Simulation summary

- AlB2-type ScB2 (space group P6/mmm), Sr substituting for Sc, 12.5% Sr: PBEsol+SOC density of states within about 0.4 eV of the Fermi level 0.319 states/eV per atom
- orthorhombic Pt₃Sn₂ (space group Cmcm), In substitutional on Sn (7-fold site), 1 in 12: MS-PBEl density of states within about 0.4 eV of the Fermi level 0.396 states/eV per atom
- tetragonal V₅Pt₄Ni (space group P4/mmm): GGA-PBEsol (remark: without LO-TO splitting) highest zone-center phonon 313 cm-1
- NiCu2Al3 (space group P4/mmm), (101) surface, 11.2 Å film: PET-OMat-S (machine-learned potential) surface energy 1.48 J/m2
- YPd5Al2 (space group Fmmm), Ga substituting for Al, 1 in 8: r²SCAN+rVV10 substitution energy 0.60 eV
- monoclinic CsAgPSe₃ (space group P2₁/c): r²SCANh calculated widest gap near the Fermi level 2.447 eV, calculated gap between filled and empty levels 2.447 eV [lab value: band gap 2.55 eV (powder, 295 K, diffuse reflectance)]
- tetragonal TaAu₂Cu (space group P4mm), (110) face, 10.1 Å film: rev-vdW-DF2 density of states within about 0.2 eV of the Fermi level 0.662 states/eV per atom
- Mg5Zn (space group P-6m2), (11-20) surface, 7.8 Å film: r²SCAN work function 3.56 eV